- tetragonal InTe: HISS computed band-gap energy 0.46 eV [lab value: band gap = 0.22 eV (polycrystal, optical absorption)]
- C6H4BrNO (space group P21, no. 4), at a pressure of 3 GPa: HSE06+D3(BJ) computed minimum direct band gap 2.308 eV
- CdGeLi2S3Te (space group Cm, no. 8): MACE-MPA-0 (machine-learned potential) lowest zone-centre optic mode frequency (negative when imaginary) 47.37 1/cm
- AsBr2ClSr3 (space group P4/mmm, no. 123), biaxial ε∥ = -0.5%, (001) plane: LAK atomic volume 34.3 Å3/atom